compound, symmetry, case, experiment, functional, remark, V/N [Å^3/atom]
LaSrPdAg, Amm2, -, -, r2SCAN meta-GGA, -, 28.3
Ti3Al, Fmmm, -, "Ti3Al (P63/mmc): volume = 16.72 Å³/atom (300 K, diffraction)", r2SCAN meta-GGA, -, 16.6
RbAgS, P6_3/mmc, -, -, DFT-LDA, -, 24.8
2H-SiGe, -, -1.2% biaxial strain in the (0001) plane, -, Tersoff (force field), -, 20.9
HgZn2SeTe2, Imm2, +1% uniaxial strain along [010], -, HISS, -, 28.6
MnCo2Zn4, R-3m, -, -, HSE06 hybrid DFT, doubtful, 14.1
SeO2, P4_12_12, -, "SeO2 (P42/mbc): volume = 14.65 Å³/atom (173 K, diffraction)", SevenNet-l3i5+D3(BJ) (machine-learned potential), -, 15.0
HfZrS3Se, Pm, +1% uniaxial strain along [001], -, PET-OMat-S+D3(BJ) (machine-learned potential), -, 22.6
Ti3NbZn2, P4/mmm, -, -, PET-OMat-S (machine-learned potential), -, 16.4
KAg2PO4, I-42m, -, -, r2SCAN+D4, -, 14.2
La2Ni3Ge, P-6m2, -1% biaxial strain in the (0001) plane, -, DFT-LDA, -, 18.7
Cd4S2SeTe, Cm, -, -, optB88-vdW, -, 29.7
ZnGeP2, C222, -, ZnGeP2 (I-42d): volume = 20.05 Å³/atom (diffraction), r2SCAN+SOC, -, 19.9
Na2Cd2SSe2, C2/m, -, -, optB88-vdW, -, 27.1
W2Ni, I4/mcm, -, -, EAM (force field), -, 14.3
Au2ZnGeTe4, I-4, -, -, SCAN+rVV10, -, 28.6
ZnBiI, Cmcm, +1.6% uniaxial strain along [001], -, r2SCAN+D3(BJ)-ATM, -, 36.2
ScTi3Ag4, I4mm, -, -, HSE12, -, 17.7
In2Al2PSb3, P-4m2, -, -, HSE06 hybrid DFT, -, 29.7
Ru3Pt2Ni, P4/mmm, +1.5% biaxial strain in the (100) plane, -, DFT-LDA, -, 13.4
IrPtAl2, Fm-3m, -, -, DFT (PBEsol), -, 13.9
Ca2Rh3, Immm, -, -, r2SCAN+rVV10, -, 20.1
Cd3Zn3S2Te4, Cm, -, -, r2SCAN+D3(BJ)-ATM, -, 28.1
4H-SnS2, -, +1.5% biaxial strain in the (0001) plane, -, DFT-LDA, -, 22.1
B20 PtAl, P2_13, +1.2% uniaxial strain along [111], -, DFT (PBEsol), -, 14.5
MgS, P4_2/mnm, -, MgS (Fm-3m): volume = 17.61 Å³/atom (diffraction), r2SCAN meta-GGA, -, 23.6
YLuV2O8, I-4, -, -, r2SCAN+D3(BJ)-ATM, -, 11.5
Sn2S3Te, C2/m, -, -, rVV10, -, 26.7
K3F2Br, Immm, -, -, r2SCAN meta-GGA, -, 25.2
MgZn3Se2Te2, P3m1, at 8 GPa, -, MS2, -, 23.4
LaFCl2, C2/c, -, -, DFT (PBEsol), -, 23.4
Cd3BeS3Te, R3m, -, -, r2SCAN meta-GGA, -, 24.3